Q: What does GGA-PBEsol give for the rhombohedral ordered Si0.5Sn0.5 (10-11) surface in R-3m (slab thickness 7.1 Å, H-passivated)?
A: The EA is 4.17 eV.

Task: estimate the GGA-PBEsol result for a substitutional Zn impurity at the In site (Zn_In) (site 4 of 6) in triclinic In3As2Sb in P1 (site fraction 1/12).
Answer: substitution energy 0.34 eV

Experiment gives Ag3PS4 (Pmn21) a band gap of 2.43 eV (powder, diffuse reflectance).
Q: What does PBE0@PBE give for Ag3PS4 in Pmn21?
A: The theoretical VBM–CBM gap is 3.01 eV.

Task: estimate the PET-OMat-S (machine-learned potential) result for P substituting for S in a sheet of Ta4SeS (1 in 4).
Answer: substitution energy 0.34 eV

Q: What does GGA-PBE give for the trigonal ordered GaP0.5Sb0.5 (11-20) surface in P3m1 (6.2 Å thin film)?
A: The EA is 4.60 eV.

Q: What does LDA give for the tetragonal ordered Zr0.5Hf0.5N (1 1 0) surface in P4/mmm (4.5 Å thin film)?
A: The vacuum work function is 2.43 eV.

Task: estimate the GGA-PBEsol result for the orthorhombic CoFeB (0 1 0) surface in Ima2 (5.0 Å thin film).
Answer: net magnetization 1.05 μ_B/atom

Task: estimate the GGA-PBEsol result for a substitutional Pt impurity at the Na site (Pt_Na) in thenardite (Na2SO4) in Fddd (site fraction 1/8) (remark: doubtful).
Answer: theoretical width of the largest electronic gap close to E_F 1.413 eV